Computed values

* LaZn2 (P6/mmm): DFT-r2SCAN (remark: without LO-TO splitting) highest zone-center phonon 166 cm⁻¹
* rock-salt ZrN (Fm-3m): DFT-PBEsol (remark: without LO-TO splitting) highest zone-center phonon 501 cm⁻¹
* Ga2AlAs3 (P3m1, No. 156), +1.5% (0001) biaxial strain: PET-OMAD-S+D3(BJ) (machine-learned potential) (remark: without LO-TO splitting) highest zone-center phonon 365 cm⁻¹
* InGa2AlO6 (R3, No. 146): DFT-PBEsol (remark: without LO-TO splitting) highest zone-center phonon 662 cm⁻¹
* Mg2AsCl (P3m1, No. 156), -2.4% (0001) biaxial strain: DFT-PBEsol (remark: without LO-TO splitting) highest zone-center phonon 339 cm⁻¹
* HfTi2NiSi4 (Pm): PET-OMat-S (machine-learned potential) (remark: without LO-TO splitting) highest zone-center phonon 434 cm⁻¹
* chalcopyrite copper gallium diselenide (I-42d, No. 122), +1.6% biaxial strain parallel to (001), zero out-of-plane strain: PET-OMAD-S (machine-learned potential) (remark: without LO-TO splitting) highest zone-center phonon 226 cm⁻¹; vs measured: unstrained CuGaSe2 (chalcopyrite, I-42d): highest zone-centre phonon 273 cm⁻¹ (single crystal, E mode, Raman)
* elpasolite cesium sodium yttrium fluoride (Fm-3m, No. 225): DFT-PBEsol (remark: without LO-TO splitting) highest zone-center phonon 468 cm⁻¹; vs measured: highest zone-centre phonon 468 cm⁻¹
* Zr2CN (R-3m, No. 166): SevenNet-l3i5 (machine-learned potential) (remark: without LO-TO splitting) highest zone-center phonon 553 cm⁻¹
* CsLiCoF4 (P4/mmm, No. 123): PET-OMat-S (machine-learned potential) (remark: not the ground state; without LO-TO splitting) highest zone-center phonon 473 cm⁻¹
* C16 Zr2Fe, under uniaxial strain of +0.5% in the [100] direction: PET-OMat-S (machine-learned potential) (remark: without LO-TO splitting) highest zone-center phonon 216 cm⁻¹
* HgZn2SeTe2 (P3m1, No. 156): CHGNet 0.3.0 (machine-learned potential) (remark: doubtful: it relaxed to a cell whose proportions differ from the given one's by over 8%; without LO-TO splitting) highest zone-center phonon 168 cm⁻¹